First-principles data

| Formula | Symmetry | Method | Remark | Highest optical phonon frequency at Γ [cm^-1] | lab value |
|---|---|---|---|---|---|
| rhombohedral B4C | - | r2SCAN meta-GGA | without LO-TO splitting | 1726 | B4C (alloy, R-3m): highest zone-centre phonon = 1590 cm⁻¹ (infrared spectroscopy) |
| CuRu2P4O14 | P-1 | r2SCAN meta-GGA | without LO-TO splitting | 1137 | - |
| InAgS2 | R-3m | r2SCAN meta-GGA | without LO-TO splitting | 377 | - |
| ordered ZnTe0.125Se0.875 | F-43m | r2SCAN meta-GGA | without LO-TO splitting | 212 | - |
| Ba6ZrO8 | Fm-3m | r2SCAN meta-GGA | without LO-TO splitting | 544 | - |
| KInP2S7 | C2 | r2SCAN meta-GGA | without LO-TO splitting | 610 | - |
| Mg2In | P-62m | r2SCAN meta-GGA | without LO-TO splitting | 231 | - |
| crawfordite (Na3SrCO7P) | - | r2SCAN meta-GGA | without LO-TO splitting | 1479 | - |